Computed values

Q: What does DFT (PBEsol) give for ordered Ba$_{0.25}$Sr$_{0.75}$O (Amm2, orthorhombic) (remark: doubtful: two programs disagree under PBEsol)?
A: The volume is 23.3 Å³ per atom.

Task: estimate the PBEsol+SOC result for the (100) surface of Pu2Pd2In (P4/mbm) (3.7 Å film) (remark: not the ground state).
Answer: net moment 2.12 μB per atom

Task: estimate the hybrid DFT (HSE06) result for the (11$\bar{2}$0) surface of KClF$_2$ (R$\bar{3}$m, rhombohedral) (d$_{slab}$ = 8.6 Å).
Answer: surface energy 0.15 J/m²

Task: estimate the DFT (PBEsol) result for PuSF (P4/nmm, tetragonal).
Answer: net moment 1.67 μB per atom

Task: estimate the v2-sregTM result for the (100) surface of LaIrAuGa$_2$ intermetallic (P4/nmm, tetragonal) (d$_{slab}$ = 8.6 Å).
Answer: density of states within about 0.2 eV of the Fermi level 0.576 states/eV per atom

Task: estimate the PET-OMat-S (machine-learned potential) result for Ag$_2$CdGeTe$_3$S (P1, triclinic).
Answer: energy of formation -0.22 eV per atom

Q: What does DFT (r2SCAN) give for the (100) surface of gadolinium palladium silicide GdPd$_2$Si (Pnma, orthorhombic) (d$_{slab}$ = 7.3 Å)?
A: The work function is 4.46 eV.

Q: What does r²SCAN+rVV10 give for the rubidium nickel fluoride Rb$_2$NiF$_5$ (P4/mmm, tetragonal)?
A: The largest spin moment on one atom is 0.912 μB.

Q: What does hybrid DFT (HSE06) give for the (100) surface of CaYZn$_4$ intermetallic (Immm, orthorhombic) (d$_{slab}$ = 6.6 Å) (remark: doubtful: it includes the strain energy of another functional's geometry)?
A: The surface energy is 1.14 J/m².

Task: estimate the r²SCAN+rVV10 result for $\mathrm{Sc_{Ti}}$ in corundum-type titanium(III) oxide (R$\bar{3}$c, rhombohedral) (substituted fraction x = 1/16).
Answer: density of states within about 0.4 eV of the Fermi level 0.428 states/eV per atom

Q: What does hybrid DFT (HSE06) give for Ba2ZnAsSb (P21/m)?
A: The calculated widest gap near the Fermi level is 0.952 eV and the calculated gap between filled and empty levels is 0.952 eV.

Q: What does DFT-LDA give for $\mathrm{V_{Na}}$ (q = 0) (site 2 of 2) in Na$_3$Sr$_2$CaSb$_2$Bi (Amm2, orthorhombic) (36 atoms per supercell) (remark: doubtful)?
A: The net spin moment of the cell is 0.017 μB and the largest spin moment on one atom is 0.006 μB.

Task: estimate the r²SCAN+D3(BJ) result for ordered ReS1.5Se0.5 (P-1).
Answer: energy of formation -0.66 eV per atom

Task: estimate the DFT (r2SCAN) result for the thallium gold sulfide Tl$_2$Au$_4$S$_3$ (Pmmn, orthorhombic).
Answer: lattice constant a 7.577 Å, lattice constant b 12.18 Å and lattice constant c 4.803 Å
As measured, it has a = 7.507, b = 11.918, c = 4.688 Å (diffraction, on the paper's own axes).

Q: What does MS1 give for the magnesium palladium carbide Mg$_7$PdC$_4$ (Fd$\bar{3}$m, cubic) (well-separated dopants) (remark: doubtful)?
A: The interaction energy of the pair (negative for attraction) is -1.082 eV.

Task: estimate the r²SCAN+rVV10 result for $\mathrm{Nb_{Mo}}$ (site 2 of 4) in ordered W$_{0.375}$Mo$_{0.625}$ (P4mm, tetragonal) (substituted fraction x = 1/20).
Answer: density of states within about 0.4 eV of the Fermi level 0.512 states/eV per atom

Task: estimate the optB88-vdW result for Ta3Nb2C2N3 (P3m1).
Answer: density of states within about 0.4 eV of the Fermi level 0.453 states/eV per atom

Q: What does vdW-DF2 give for Ga$_4$NP$_3$ (P3m1, trigonal) (remark: doubtful: it includes the strain energy of another functional's geometry)?
A: The energy of formation is -0.19 eV per atom.

Q: What does hybrid DFT (HSE06) give for $\mathrm{Ge_{In}}$ in MgTiPdIn intermetallic (P4mm, tetragonal) (substituted fraction x = 1/8)?
A: The substitution energy is -0.04 eV.

Task: estimate the DFT-LDA result for the (010) surface of Pd$_3$Au$_4$Cu intermetallic (C2/m, monoclinic) (d$_{slab}$ = 10.0 Å) (remark: doubtful: it includes the strain energy of another functional's geometry).
Answer: surface energy 1.98 J/m²

Task: estimate the PET-OMat-S (machine-learned potential) result for HfTaNbWC$_4$ (Cm, monoclinic).
Answer: transverse speed of sound in a polycrystal 3.726 km/s and elastic Debye temperature 547.8 K

Task: estimate the hybrid DFT (HSE06) result for the (001) surface of strontium nickelate (Pnma, orthorhombic) (d$_{slab}$ = 10.7 Å) (remark: doubtful: it includes the strain energy of another functional's geometry).
Answer: surface energy 0.77 J/m²

Q: What does vdW-DF3-opt2 give for the (110) surface of V$_4$MoPt$_5$ intermetallic (P4/mmm, tetragonal) (d$_{slab}$ = 7.6 Å) (remark: doubtful: it includes the strain energy of another functional's geometry)?
A: The surface energy is 2.94 J/m².

Q: What does SG4 give for Cu$_4$In$_3$Bi intermetallic (Pmm2, orthorhombic)?
A: The volume is 18.8 Å³ per atom.